Simulation summary

compound, space group, system, functional, average volume per atom [A^3/atom], experiment
baddeleyite-type TaNO, -, -, MACE-MPA-0 (machine-learned potential), 10.9, volume = 10.76 Å³/atom (diffraction)
2H-tungsten(IV) selenide, P6_3/mmc, -2% equibiaxial strain in (0001), rVV10, 20.7, unstrained WSe2 (P63/mmc): volume = 20.15 Å³/atom (diffraction)
Ti2SnSr3O9, Cmmm, -, LDA+U, 12.2, -
B20 cobalt monogermanide, P2_13, -, DFT (PBE), 12.5, -
Bi3SbTe6, R3m, -2% biaxial strain in the (0001) plane, DFT-LDA, 32.1, -
WC-type NbN, P-6m2, at 10 GPa, PET-OMAD-S (machine-learned potential), 10.3, NbN (P-6m2) at ambient pressure: volume = 10.44 Å³/atom (diffraction)
Ti3GeO8, Cmmm, +2.4% equibiaxial strain in (010), MACE-MPA-0 (machine-learned potential), 10.9, -
Pt2ThSi2, P4/nmm, -, optB86b-vdW, 17.9, -